hybrid DFT (HSE06) predicts that pyrochlore Nd₂Zr₂O₇ has a Debye temperature θD of 536 K. As measured, it has a Debye temperature of 514 K (pyrochlore, powder, calorimetric, heat capacity). DFT-PBEsol predicts that VOCl (Pmmn) has a V spin moment of 1.08 Bohr magnetons. As measured, VOCl (Pmmn) has an ordered moment of 1.3 μB (for V, roughly, at 2 K, by neutron diffraction, on a powder). BEEF-vdW gives CaMg2 (P63/mmc) a formation energy per atom of -0.1 eV per atom. When CaMg2 (P63/mmc) is measured, the formation enthalpy is -39.3 kJ/mol. hybrid DFT (HSE06) gives CsGeB₃O₇ (Pna2₁) a formation energy per atom of -2.3 eV per atom. HSE06+D3 predicts that M'-YTaO₄ has an average volume per atom of 12 Å3/atom. When it is measured, the volume is 12.22 Å³/atom (diffraction). optB88-vdW predicts that Sc₃CrO₆ (R3̄) has a calculated direct band gap of 1.94 eV. HSE06+D3 gives LiBH4 (Pnma) a calculated direct band gap of 8.20 eV. vdW-DF-cx predicts that BaMn2Sb2 (I4/mmm) has a longitudinal sound speed of 3.40 km s⁻¹, a shear sound velocity of 1.87 km s⁻¹ and a Debye temperature θD of 209 K. When BaMn2Sb2 (I4/mmm) is measured, the Debye temperature is 202 K (tetragonal ThCr2Si2-type, calorimetric, heat capacity).